Computed values

PBEsol run on TaTiC2 (space group P-6m2, #187) finished: formation energy from the elements = -0.61 eV per atom
PBEsol run on CaMg2As2 (space group P-3m1, #164) finished: theoretical band gap Eg = 1.15 eV
PET-OMAD-S (machine-learned potential) run on ordered Ge0.75Si0.25 (space group P-4m2, #115) finished: formation energy from the elements = 0.01 eV per atom
EAM (force field) run on fcc Pb finished: average volume per atom = 30.3 A^3/atom [experiment: volume 30.32 Å³/atom (diffraction)]
PBEsol run on NaSrP (space group P-62m, #189) finished: theoretical smallest valence-to-conduction band gap at the same k-point = 1.252 eV
PBE run on Au2S (space group Pn-3m, #224) finished: theoretical smallest valence-to-conduction band gap at the same k-point = 1.842 eV
GW (G₀W₀@PBE) run on macedonite (PbTiO3) finished: theoretical smallest valence-to-conduction band gap at the same k-point = 4.005 eV
PET-OMAD-S (machine-learned potential) run on hexagonal MoP finished: average volume per atom = 14.1 A^3/atom [experiment: volume 14.35 Å³/atom (diffraction)]